Simulation summary

| Crystal | Space group | System | Method | Remark | Result | measured |
|---|---|---|---|---|---|---|
| NbTaSbO7F | Amm2 | - | GGA-PBEsol | - | calculated smallest valence-to-conduction band gap at the same k-point 2.010 eV | - |
| ordered PbSe0.25S0.75 | Cmmm | - | HSE | - | calculated smallest valence-to-conduction band gap at the same k-point 0.809 eV | - |
| Ca2Cs2AsSb | P4mm | lattice parameters set to Cs2Sr2AsSb values | PBEsol+D3(BJ)+U+SOC | - | calculated smallest valence-to-conduction band gap at the same k-point 1.206 eV | - |
| Ca2BaI6 | P-31m | at 1 GPa | HSE | - | calculated smallest valence-to-conduction band gap at the same k-point 4.743 eV | - |
| double perovskite TaLa2LiO6 | - | +2.4% shear deformation between [100] and [010] | HSE | - | calculated smallest valence-to-conduction band gap at the same k-point 5.666 eV; energy difference ΔE with respect to the unstrained lattice 1.070 meV per atom; shear stress τ 1.104 GPa | - |
| SnHfS4 | P-3m1 | - | HSE06+D3(BJ) | - | calculated smallest valence-to-conduction band gap at the same k-point 2.568 eV | - |
| Hf2Zr2TiO10 | R3m | - | r²SCAN | - | calculated smallest valence-to-conduction band gap at the same k-point 2.485 eV | - |
| V2TiSrO8 | P-3m1 | - | HSE | - | calculated smallest valence-to-conduction band gap at the same k-point 3.808 eV | - |
| NaLiZnTe2 | P3m1 | +3% biaxial strain in the (0001) plane, other dimensions held | HSE | - | calculated smallest valence-to-conduction band gap at the same k-point 1.564 eV; reciprocal of the direction-averaged inverse hole effective mass 0.431 mₑ; energy difference ΔE with respect to the unstrained lattice 11.54 meV per atom; mean in-plane stress (negative in compression) 2.061 GPa | - |
| SnPb4S4Te | I4mm | - | HSE | - | calculated smallest valence-to-conduction band gap at the same k-point 0.928 eV | - |
| GaInPSb | P222_1 | - | PBE0-1/3 | - | calculated smallest valence-to-conduction band gap at the same k-point 1.541 eV | - |
| Al2In3Sb3As2 | Cm | biaxially strained by -2% in the (001) plane | HSE | - | calculated smallest valence-to-conduction band gap at the same k-point 0.859 eV; energy difference ΔE with respect to the unstrained lattice 7.547 meV per atom; mean in-plane stress (negative in compression) -2.018 GPa | - |
| Be2Cd3STe4 | Cm | +1.5% shear deformation between [010] and [100] | HSE | - | calculated smallest valence-to-conduction band gap at the same k-point 1.988 eV; energy difference ΔE with respect to the unstrained lattice 0.335 meV per atom; shear stress τ 0.260 GPa | - |
| GaFeMnW | F-43m | - | HSE | doubtful | calculated smallest valence-to-conduction band gap at the same k-point 1.019 eV | - |
| Ga2TeS | P-3m1 | +1.6% uniaxial strain along [1-100], other dimensions held | HSE06+D3 | - | calculated smallest valence-to-conduction band gap at the same k-point 0.652 eV; energy difference ΔE with respect to the unstrained lattice 1.619 meV per atom; uniaxial stress (tension positive) 1.446 GPa | - |
| AlInZn3Se6 | R3 | - | HSE | - | calculated smallest valence-to-conduction band gap at the same k-point 2.338 eV; median optical excitation energy 6.487 eV | - |
| C10H4Br4N2 | Cc | at 2 GPa | r2SCAN+D3(BJ) | - | calculated smallest valence-to-conduction band gap at the same k-point 3.341 eV | - |
| PdS2Br6 | P-1 | - | LDA | - | calculated smallest valence-to-conduction band gap at the same k-point 1.006 eV | - |
| HfSe3 | Cmcm | - | HSE03 | - | calculated smallest valence-to-conduction band gap at the same k-point 1.037 eV | - |
| LiSb3O4Br2 | Amm2 | -1% biaxial strain in the (100) plane | DD-RSH-CAM | - | calculated smallest valence-to-conduction band gap at the same k-point 3.946 eV | - |
| C16H30Si2 | P-1 | at 0.5 GPa | HSE06+D3(BJ) | - | calculated smallest valence-to-conduction band gap at the same k-point 4.979 eV; reciprocal of the direction-averaged inverse hole effective mass 2.861 mₑ | - |
| WGaAlO6 | P-31c | - | DD-RSH-CAM | - | calculated smallest valence-to-conduction band gap at the same k-point 4.979 eV | - |
| C8H26Al2N4 | P-1 | at 1.5 GPa | r2SCAN+D4 | - | calculated smallest valence-to-conduction band gap at the same k-point 4.267 eV | - |
| RuN3O3I | P6_3mc | - | HSE06+D3 | - | calculated smallest valence-to-conduction band gap at the same k-point 1.920 eV | - |
| K2TeBr4I2 | C2/m | biaxially strained by -3% in the (010) plane | HSEsol | - | calculated smallest valence-to-conduction band gap at the same k-point 2.669 eV | - |
| Cu2GeS3 | Imm2 | biaxially strained by +1% in the (001) plane | HSE | doubtful | calculated smallest valence-to-conduction band gap at the same k-point 0.645 eV | unstrained Cu2GeS3 (Cc): band gap = 1.59 eV (exciton photoluminescence) |
| Pb2CdS3 | Immm | - | HSE | - | calculated smallest valence-to-conduction band gap at the same k-point 1.825 eV | - |
| AuZnRbTe2 | Cmme | biaxially strained by -1.2% in the (010) plane | r²SCAN | - | calculated smallest valence-to-conduction band gap at the same k-point 1.979 eV | - |
| AgSbF6 | Fm-3m | - | HSEsol | - | calculated smallest valence-to-conduction band gap at the same k-point 3.272 eV | - |
| Sn4Ge10SiC | P1 | biaxially strained by -0.75% in the (001) plane | HSE | - | calculated smallest valence-to-conduction band gap at the same k-point 0.201 eV | - |
| AgAlTe2 | I-42d | - | r²SCAN | - | calculated smallest valence-to-conduction band gap at the same k-point 1.681 eV | band gap = 2.2 eV (chalcopyrite) |
| WLi4O5 | I4 | - | HSE | doubtful: two programs disagree under PBEsol | calculated smallest valence-to-conduction band gap at the same k-point 5.034 eV | WLi4O5 (P-1): band gap = 4.12 eV (powder, UV-Vis diffuse reflectance) |